We ran r2SCAN on cubic AlHgIrTi (F-43m, cubic) and found that its volume is 16.1 Å^3/atom.

We ran HSE06 on monoclinic AlGaLa (C2/m, monoclinic) and found that its volume is 23.4 Å^3/atom.

We ran LDA on monoclinic Hg<sub>2</sub>Mn<sub>2</sub>S<sub>3</sub>Te (Pm, monoclinic) and found that its volume is 21.0 Å^3/atom.

When Hf2SnS3Se3 (P3m1) (+3% biaxial strain in the (0001) plane) is calculated with HSE06+D3(BJ), the volume is 23.4 Å^3/atom.

When hexagonal BP (P6<sub>3</sub>/mmc, hexagonal) (under an applied pressure of 2 GPa) is calculated with PBEsol, the volume is 10.0 Å^3/atom. In the lab, BP (F-43m) at ambient pressure shows a volume of 11.77 Å³/atom (diffraction).

We ran PBEsol on In3P2Bi (I-4m2) and found that its volume is 29.1 Å^3/atom.

When rhombohedral IrRh (R-3m, rhombohedral) is calculated with PBEsol, the volume is 13.8 Å^3/atom.

When tetragonal MgNa<sub>2</sub>Se<sub>4</sub>Sn (I-4, tetragonal) (under an applied pressure of 1 GPa) is calculated with PBEsol (remark: doubtful: it relaxed to a cell whose proportions differ from the given one's by over 8%), the volume is 26.9 Å^3/atom.

When Cu3Si (Cmmm) is calculated with BEEF-vdW, the volume is 12.4 Å^3/atom.

When Cs2ZnF5 (P4/mmm) is calculated with MS-PBEl, the volume is 23.2 Å^3/atom.

We ran r2SCAN on orthorhombic GeO<sub>2</sub>SiSr<sub>6</sub> (Imm2, orthorhombic) and found that its volume is 25.7 Å^3/atom.

We ran HISS on orthorhombic Al<sub>3</sub>CuNi<sub>2</sub> (Cmmm, orthorhombic) and found that its volume is 12.0 Å^3/atom.

We ran rSCAN on tau-AlMn and found that its volume is 13.4 Å^3/atom.

When L12 ZrPt3 (Pm-3m) (+0.75% biaxial strain in the (001) plane) is calculated with MS-B86bl, the volume is 16.1 Å^3/atom. In the lab, unstrained ZrPt3 (Pm-3m) shows a volume of 15.88 Å³/atom (diffraction).

We ran optB86b-vdW+U on rhombohedral BaGe<sub>2</sub>Ir (R-3m, rhombohedral) and found that its volume is 23.0 Å^3/atom.

When tetragonal CoHg<sub>2</sub>Ni (P4/mmm, tetragonal) is calculated with HSE06, the volume is 16.0 Å^3/atom.